First-principles data

PBE gives silicon-site germanium in Zr3Si3N8 (R3, No. 146) (1/6 substitution) a unit-cell parameter a of 9.844 angstrom, a lattice constant c of 6.349 angstrom, a mean dopant–neighbour distance over the 4 closest atoms of 1.947 angstrom and an atomic volume change ΔΩ/Ω_0 of -1.243 %.
Measurements on HfN (Fm-3m) find a work function of 3.7 eV. PW91 predicts that a (001)-oriented surface of rock-salt HfN (film thickness 11.3 Å) has a work function of 2.26 eV.
As measured, In0.5Ga0.5N (alloy, wurtzite, P63mc) has a band gap of 1.75 eV (film, 295 K, optical absorption). r2SCAN+D4 gives a (11-20)-oriented surface of InGaN2 (P3m1, No. 156) (film thickness 6.7 Å) a computed E_gap of 1.20 eV.
As measured, LaSb2 (Cmce) has a formation enthalpy of -276 kJ/mol (300 K, direct-reaction isoperibol calorimetry). PBE gives LaSb2 (Cmce, No. 64) a formation energy of -0.87 eV atom⁻¹.
MACE-MPA-0 (machine-learned potential) predicts that the (11-20) surface of TaNbCN (R3m) (9.4 Å film) has a γ_surf of 2.19 J/m^2.
HSE06@PBE gives a two-dimensional (2D) nanosheet of HgGeBrCl5 a computed E_gap of 3.40 eV.
PBE+D3(BJ) gives a two-dimensional (2D) nanosheet of BiSbTe3 (R3m, No. 160) (2-layer-thick film) (remark: doubtful) an E_vac − E_VBM of 4.83 eV.
PBE gives a (010)-oriented surface of TaW (Cmmm, No. 65) (film thickness 18.5 Å) a work function of 4.75 eV.
r²SCAN predicts that the (110) surface of chalcopyrite ZnSnAs2 (I-42d) (10.3 Å film) has a γ_surf of 0.67 J/m^2.
optB88-vdW gives the (11-20) surface of GaAlP2 (P3m1) (7.7 Å film) (remark: doubtful: it includes the strain energy of another functional's geometry) a γ_surf of 0.95 J/m^2.
PBE+U predicts that a two-dimensional (2D) nanosheet of MnP2GeSe6 has a highest spin magnetic moment among all atomic sites of 4.475 μB.
In experiments on SiC (4H, P63mc), the band gap is 3.2 eV (298 K). PBE0@PBE gives SiC (P-6m2, No. 187) a computed E_gap of 3.04 eV.